| Formula | Symmetry | System | Functional | Remark | Result | measured |
|---|---|---|---|---|---|---|
| MoTaTe<sub>4</sub> | P-6m2, no. 187 | - | TPSS | - | DOS within ~0.2 eV of E<sub>F</sub> 0.541 states/eV per atom | - |
| Pt3PdZn4 | Pmm2 | +0.75% biaxial strain in the (001) plane | SevenNet-l3i5 (machine-learned potential) | - | E<sub>strain</sub> 0.477 meV atom⁻¹; direction-averaged in-plane stress σ<sub>ip</sub> (positive for tension) 0.676 GPa | - |
| La<sub>2</sub>ScAlO<sub>6</sub> | P4/mmm, no. 123 | at p = 10 GPa | PBE | - | volume per atom 11.7 A^3/atom | - |
| cubic HfO<sub>2</sub> | - | - | PBE | - | density ρ 10.64 g/cm³; ⟨d<sub>NN</sub>⟩ 2.202 Å; lattice parameter along the a axis 5.084 Å; average nearest-neighbor distance at the 8-coordinate Hf site 2.202 Å | density = 10.3 g/cm³ (fluorite, high-temperature phase), a = 5.11 Å (cubic) |
| InGa<sub>2</sub>AlP<sub>4</sub> | Cm, no. 8 | - | PET-OMat-S (machine-learned potential) | - | volume per atom 22.2 A^3/atom | - |
| Mg<sub>2</sub>CdZn<sub>5</sub>O<sub>8</sub> | Cm, no. 8 | - | LDA | - | harmonic mean of the directional hole effective masses 0.784 m_e | - |
| ordered SnS<sub>1.6</sub>Se<sub>0.4</sub> | P-3m1, no. 164 | ordered P-3m1 structure with 20% unlike-atom pairs | MACE-MPA-0+D3(BJ) (machine-learned potential) | - | formation energy -0.52 eV/atom | - |
| monoclinic GaAlO<sub>3</sub> | - | - | PET-MAD-S 1.6 (machine-learned potential) | - | volume per atom 9.8 A^3/atom | - |
| Li3Pt | Fm-3m | - | PET-MAD-S 1.6 (machine-learned potential) | - | softest optical mode frequency at q = 0 (negative if unstable) 200.8 cm-1 | - |
| Bi<sub>2</sub>Te<sub>3</sub> | - | nanosheet | PBE | - | softest optical mode frequency at q = 0 (negative if unstable) 35.66 cm-1 | - |
| CuAuO2 | R-3m | - | PET-MAD-S 1.6 (machine-learned potential) | - | volume per atom 14.2 A^3/atom | - |
| Tl2Y2S3O | Pm | - | r2SCAN | - | formation energy -1.96 eV/atom | - |
| W<sub>3</sub>MoS<sub>2</sub>Se<sub>6</sub> | P3m1, no. 156 | - | GFN1-xTB (tight binding) | - | CBM effective mass 0.97 m_e | - |
| PtNi<sub>3</sub>Ge<sub>4</sub> | Pmc2<sub>1</sub>, no. 26 | uniaxial [100] strain of +1.5% | WC | doubtful | E<sub>strain</sub> 0.690 meV atom⁻¹ | - |
| CoNi<sub>4</sub>Si<sub>10</sub> | Immm, no. 71 | - | PET-OMat-S (machine-learned potential) | - | formation energy -0.39 eV/atom | - |
| SnTiS<sub>2</sub>Se<sub>2</sub> | P3m1, no. 156 | -1% (0001) biaxial strain | rVV10 | - | E<sub>strain</sub> 1.991 meV atom⁻¹; direction-averaged in-plane stress σ<sub>ip</sub> (positive for tension) -1.342 GPa | - |
| WC-type CrC | - | - | PBE | without LO-TO splitting | top zone-centre optical mode 609 cm-1 | - |
| ordered Hf<sub>0.5</sub>Zr<sub>0.5</sub>N | P4/mmm, no. 123 | at the lattice parameters of HfTiN<sub>2</sub> | PBEsol | - | DOS within ~0.2 eV of E<sub>F</sub> 0.265 states/eV per atom; average electron speed at the Fermi level 11.44 10⁵ m/s | - |
| Zr<sub>2</sub>TiPdSi<sub>4</sub> | Pm, no. 6 | - | PBEsol | - | DOS within ~0.2 eV of E<sub>F</sub> 0.594 states/eV per atom | - |
| TiGeO<sub>4</sub> | Pmmm, no. 47 | uniaxial [100] strain of -2% | WC | - | CBM effective mass 0.50 m_e | - |
| α-Ca | - | - | PBEsol | - | volume per atom 40.6 A^3/atom | volume = 43.63 Å³/atom (299 K, diffraction) |
| Mn<sub>2</sub>FeZnC | P4/mmm, no. 123 | under uniaxial strain of +1.6% in the [001] direction, other dimensions fixed | PBE | - | total magnetic moment per atom 1.22 μB/atom | - |
| wurtzite InAs | P63mc | - | PET-MAD-S 1.6 (machine-learned potential) | - | volume per atom 28.4 A^3/atom | InAs (F-43m): volume = 27.79 Å³/atom (diffraction) |
| Ti4NbN5 | C2/m | -1% uniaxial strain along [100] | GFN1-xTB (tight binding) | - | volume per atom 8.5 A^3/atom | - |
| PbNaO2 | P4/mmm | - | PBE | - | elastic stiffness coefficient c<sub>13</sub> 33.73 GPa; elastic stiffness coefficient c<sub>33</sub> 270.9 GPa; elastic stiffness coefficient c<sub>44</sub> 46.04 GPa | - |
| Pb<sub>6</sub>SeS<sub>2</sub>Te<sub>3</sub> | P31m, no. 157 | at the lattice parameters of Hg<sub>6</sub>SeS<sub>2</sub>Te<sub>3</sub> | r2SCAN | - | calculated E<sub>gap</sub> 0.00 eV | - |
| AgSbO<sub>2</sub> | P4mm, no. 99 | - | SevenNet-l3i5+D3(BJ) (machine-learned potential) | - | volume per atom 14.1 A^3/atom | - |
| ScAlO<sub>3</sub> | R32, no. 155 | at p = 4 GPa | revPBE | - | volume per atom 10.2 A^3/atom | ScAlO3 (Pnma) at ambient pressure: volume = 9.30 Å³/atom (293 K, diffraction) |
| ordered In<sub>0.5</sub>Ga<sub>0.5</sub>S | - | nanosheet, at the lattice parameters of InGaSe<sub>2</sub> | PBEsol | doubtful | CBM depth below vacuum 4.99 eV | - |
| ordered Cd<sub>0.2</sub>Zn<sub>0.8</sub>Se | I-4m2, no. 119 | uniaxial [001] strain of -3% | PBE | - | E<sub>strain</sub> 2.895 meV atom⁻¹; uniaxial stress (tension positive) -1.182 GPa | - |
| alpha-Fe | - | uniaxial [001] strain of -1.2% | LAK | - | DOS within ~0.2 eV of E<sub>F</sub> 0.589 states/eV per atom; average electron speed at the Fermi level 5.176 10⁵ m/s; spin polarization around the Fermi energy -64.65 %; maximum spin magnetic moment on a single atom 2.651 μB | unstrained Fe (α, Im-3m): ordered moment = 2.175 μB (for Fe, 300 K, spin moment) |
| PbSiS4 | P-4m2 | - | LDA | - | volume per atom 22.4 A^3/atom | - |